δ-TaN (No. 225) by r2SCAN+rVV10 => formation energy per atom -1.05 eV per atom [lab value: TaN (hexagonal): formation enthalpy -251 kJ/mol (298 K)]
L10 MnPt by PET-OMATPES (a learned potential that was trained on r2SCAN), at its own relaxed structure and not DFT's => formation energy per atom -0.74 eV per atom
NiPS3 (C2/m) by PBE+D3 (remark: D3 may have made this false) => a-axis length 5.754 Å, b-axis length 9.970 Å, unit cell dimension c 6.432 Å, angle between the a and c axes 106.89 degrees [lab value: a = 5.81 Å (on the paper's own axes)]
Ni$_{2}$TiAl (No. 225) by BEEF-vdW => formation energy per atom -0.62 eV per atom
zinc-blende InSb by rev-vdW-DF2 => volume 35.7 Å^3/atom [lab value: volume 33.98 Å³/atom (diffraction)]
MnBr$_{2}$ (No. 164) by GGA-PBEsol (remark: in its own antiferromagnetic order) => net spin moment 0.00 μB per atom
PbO (No. 129) by r2SCAN+rVV10 => a-axis length 3.978 Å, unit cell dimension c 5.012 Å [lab value: a = 3.975, c = 5.023 Å (red, tetragonal, 300 K)]
cubic Li$_{2}$S by r2SCANh => formation energy per atom -1.53 eV per atom [lab value: formation enthalpy -441.4 kJ/mol (298.15 K)]